Q: What does DFT (LDA) give for CaTiIr$_2$Ge (I$\bar{4}$m2)?
A: The atomic volume is 17.8 Å3/atom.

Q: What does MACE-MPA-0 (machine-learned potential) give for Zr$_2$AlN (R3m)?
A: The atomic volume is 16.4 Å3/atom.

Q: What does PET-OMat-S (machine-learned potential) give for ScCoIr2B2 (Cccm) (-1% biaxial strain in the (010) plane)?
A: The atomic volume is 12.1 Å3/atom.

Q: What does DFT-r2SCAN give for Ga$_4$N$_2$PAs (Pm)?
A: The atomic volume is 16.1 Å3/atom.

Task: estimate the r²SCAN+D3(BJ)-ATM result for Ge$_3$Ga$_3$Sb$_3$SeS$_2$ (P31m).
Answer: atomic volume 26.5 Å3/atom

Task: estimate the AM05 result for Pd$_5$Ni (P4/mmm).
Answer: atomic volume 13.9 Å3/atom

Task: estimate the DFT-PBEsol result for STO (R3c).
Answer: atomic volume 11.8 Å3/atom
As measured, SrTiO3 (Pm-3m) has a volume of 11.91 Å³/atom (diffraction).

Q: What does OFR2 give for Na$_2$LaBiTe$_2$S$_2$ (P2/m)?
A: The atomic volume is 28.9 Å3/atom.

Task: estimate the SevenNet-0 (machine-learned potential) result for Mg$_6$AgGa (I4/mmm).
Answer: atomic volume 20.9 Å3/atom

Q: What does DFT-r2SCAN give for K$_3$La$_2$TbS$_6$ (C2/m)?
A: The atomic volume is 28.2 Å3/atom.

Q: What does DFT-r2SCAN give for ordered In$_{0.5}$Al$_{0.5}$Sb (P$\bar{4}$m2) (biaxially strained by +0.8% in the (001) plane)?
A: The atomic volume is 32.4 Å3/atom.

Task: estimate the DFT-r2SCAN result for AuPbAs (R3m).
Answer: atomic volume 32.1 Å3/atom